Computed values

compound; symmetry; system; experiment; functional; result
monoclinic ordered Sn0.375Si0.5Ge0.125; Cm, #8; -; -; SCAN; volume 25.5 Å³/atom
NiP2; -; (001)-oriented film, t ≈ 14 Å, outermost P atoms replaced with Se; -; DFT (PBE); work function 4.75 eV
monoclinic Ba2SO5; C2/m, #12; -; -; DFT (PBEsol); conduction-band effective mass 0.50 m_0
6R-TaSe2; -; 2D sheet, 3-layer; TaSe2 (P63/mmc): work function 5.5 eV (film, 4 layers, in-situ ultraviolet photoemission); DFT (PBE); work function 4.71 eV